Calculated properties

| formula | symmetry | case | theory | result | measured |
|---|---|---|---|---|---|
| ilmenite NaSbO3 | R-3, No. 148 | +1% biaxial strain in the (0001) plane | PBEsol | calculated smallest direct gap 2.791 eV | unstrained NaSbO3 (ilmenite, R-3): band gap 3.6 eV |
| Co2Ge | Pnma | +2% biaxial strain in the (010) plane | vdW-DF2 | calculated band gap 0.00 eV | unstrained Co2Ge (hexagonal, P63/mmc): band gap 0 eV (metallic, no gap) |
| ordered Mg0.5Zn0.5O | R3m, No. 160 | - | HSE06@PBE | calculated smallest direct gap 3.342 eV | Mg0.5Zn0.5O (alloy, P63mc): band gap 4.5 eV (film) |
| ZnTe | F-43m | +2% biaxial strain in the (001) plane | GW (G0W0 from PBE) | calculated smallest direct gap 1.745 eV | unstrained ZnTe (F-43m): band gap 2.26 eV |